With MACE-MPA-0 (machine-learned potential), we obtain for MgHg4SeTe4 (Imm2) a cell volume per atom of 35.2 A^3/atom.

Calculations on TaSiP (P4/nmm) with r2SCAN meta-GGA yield a cell volume per atom of 15.1 A^3/atom.

With DFT (PBEsol), we obtain for Pd6SeS (Amm2) a cell volume per atom of 15.6 A^3/atom.

Calculations on K10PdPtAg2O4 (I4/mmm) with r2SCAN meta-GGA yield a cell volume per atom of 29.0 A^3/atom.

Calculations on In3Ga3Al2P2As6 (C2) with r2SCAN meta-GGA yield a cell volume per atom of 24.1 A^3/atom.

Calculations on Bi4Se7S (Cm) with PET-OMAD-S+D3(BJ) (machine-learned potential) yield a cell volume per atom of 24.5 A^3/atom.

With PET-OMat-S (machine-learned potential), we obtain for SrGaAlSe4 (P4/nbm) a cell volume per atom of 27.8 A^3/atom.

Calculations on SrRhNiGa2 (I-4m2) with r2SCAN meta-GGA yield a cell volume per atom of 18.6 A^3/atom.

With MACE-MPA-0 (machine-learned potential), we obtain for Cs4SSe (R-3m) a cell volume per atom of 48.5 A^3/atom.

With MACE-MPA-0 (machine-learned potential), we obtain for Ag3SbO4 (P-43n) a cell volume per atom of 16.0 A^3/atom.

Calculations on SrZnCl4 (I41/a) with MS0 yield a cell volume per atom of 25.8 A^3/atom.

With SevenNet-l3i5 (machine-learned potential), we obtain for Nb5Mo4Ru (P4/mmm) a cell volume per atom of 16.9 A^3/atom.

Calculations on AuCuF6 (P21/c) with DFT (PBEsol) yield a cell volume per atom of 14.2 A^3/atom.

With HSE06 hybrid DFT, we obtain for Na2LiRhH6 (Fm-3m) a cell volume per atom of 9.4 A^3/atom.

With DFT (PBEsol), we obtain for Zr3O (R-3c) a cell volume per atom of 17.5 A^3/atom. In the lab, it shows a volume of 17.83 Å³/atom (diffraction).

Calculations on Sn2Ge3Si (Cm) with HSE06 hybrid DFT yield a cell volume per atom of 26.0 A^3/atom.

With r2SCAN meta-GGA, we obtain for ZrTi2Pt9 (P-3m1) a cell volume per atom of 15.5 A^3/atom.

With r2SCAN meta-GGA, we obtain for Sn7Si (P-4m2) a cell volume per atom of 33.2 A^3/atom.

Calculations on TiNiCo2Al10 (I4/mmm) with r2SCAN meta-GGA yield a cell volume per atom of 14.7 A^3/atom.

With r2SCAN meta-GGA, we obtain for IrPt4NiSi4 (Pm) a cell volume per atom of 14.3 A^3/atom.

With r2SCAN meta-GGA, we obtain for AgHgSCl (Pmma) a cell volume per atom of 25.6 A^3/atom.

With PET-MAD-S 1.6 (machine-learned potential), we obtain for CsK2Cl3 (Immm) a cell volume per atom of 35.2 A^3/atom.

With r2SCAN meta-GGA, we obtain for MnNi3Ga2 (P-3m1) a cell volume per atom of 12.0 A^3/atom.

With DFT (PBEsol), we obtain for TaTiCoRu5 (Pm) a cell volume per atom of 13.7 A^3/atom.